With r²SCAN, we obtain for MgCu2SnSe4 (I-4) a lattice constant a of 5.754 Å, a lattice constant c of 11.60 Å, a density of 5.068 g/cm³, a mean distance to the nearest neighbour of 2.458 Å and a mean distance from Cu to its 4 nearest neighbours of 2.423 Å. In the lab, MgCu2SnSe4 (tetragonal, I-42m) shows a density of 5.188 g/cm³ (directly measured density).

Calculations on barium platinum silicide (BaPtSi3) (I4mm) with r²SCAN yield a lattice constant a of 4.428 Å, a lattice constant c of 10.05 Å, a density of 7.019 g/cm³ and a mean distance to the nearest neighbour of 2.653 Å. Measurements on BaPtSi3 (I4mm) find a = 4.409 Å (X-ray powder diffraction).

With PBEsol, we obtain for intermetallic LaMgNi2Ga2 (C2/m) a lattice constant a of 7.248 Å, a lattice constant b of 4.184 Å, a lattice constant c of 6.952 Å, a density of 6.616 g/cm³, a mean distance to the nearest neighbour of 2.597 Å and a mean distance from Mg to its 12 nearest neighbours of 2.721 Å.

Calculations on lead tin telluride (Pb5SnTe6) (C2/m) (+2.25% equibiaxial strain in (100)) with HSE06 yield a lattice constant a of 7.815 Å, a lattice constant b of 14.07 Å, a lattice constant c of 8.131 Å, a density of 7.602 g/cm³, a mean distance to the nearest neighbour of 3.246 Å and a shortest distance from Te to its first shell of neighbours of 3.226 Å.

With r²SCAN, we obtain for Pt2Mo-type MoNi2 (Immm) a lattice constant a of 2.595 Å, a lattice constant b of 3.642 Å, a lattice constant c of 7.644 Å, a density of 9.808 g/cm³ and a mean distance to the nearest neighbour of 2.525 Å.

Calculations on intermetallic WMoIrPt (Pmmm) with r²SCAN yield a lattice constant a of 3.854 Å, a lattice constant b of 3.868 Å, a lattice constant c of 4.020 Å, a density of 18.48 g/cm³ and a mean distance to the nearest neighbour of 2.730 Å.

Calculations on barium lanthanum silicide (BaLaSi2) (Cmcm) with r²SCAN yield a lattice constant a of 4.667 Å, a lattice constant b of 14.85 Å, a lattice constant c of 6.753 Å, a density of 4.719 g/cm³ and a mean distance to the nearest neighbour of 2.881 Å.

With HSE06, we obtain for TlSbF4 (C2) (-2% equibiaxial strain in (001)) a lattice constant a of 7.710 Å, a lattice constant b of 5.142 Å, a lattice constant c of 6.663 Å, a density of 5.231 g/cm³, a mean distance to the nearest neighbour of 2.114 Å and a shortest distance from F to its first shell of neighbours of 1.945 Å.

Calculations on Al4NAs3 (Amm2) with r²SCAN yield a lattice constant a of 3.783 Å, a lattice constant b of 7.604 Å, a lattice constant c of 10.66 Å, a density of 3.754 g/cm³, a mean distance to the nearest neighbour of 2.188 Å and a shortest distance from As to its first shell of neighbours of 2.351 Å.

Calculations on MgZnSSe (R3m) with r²SCAN yield a lattice constant a of 4.002 Å, a lattice constant c of 39.37 Å, a density of 3.662 g/cm³, a mean distance to the nearest neighbour of 2.417 Å, a shortest distance from Se to its first shell of neighbours of 2.446 Å and a longest distance from Se to its first shell of neighbours of 2.579 Å.

With HSE06, we obtain for chalcopyrite ZnSnN2 (+1% equibiaxial strain in (001)) a lattice constant a of 4.796 Å, a lattice constant c of 9.445 Å, a density of 6.484 g/cm³, a mean distance to the nearest neighbour of 2.065 Å, a shortest distance from N to its first shell of neighbours of 2.063 Å and a longest distance from N to its first shell of neighbours of 2.070 Å.

Calculations on yttrium palladium cadmium germanide (YPdCdGe2) (F222) with r²SCAN yield a lattice constant a of 5.885 Å, a lattice constant b of 5.893 Å, a lattice constant c of 11.21 Å, a density of 7.740 g/cm³, a mean distance to the nearest neighbour of 2.646 Å and a mean distance from Cd to its 8 nearest neighbours of 2.786 Å.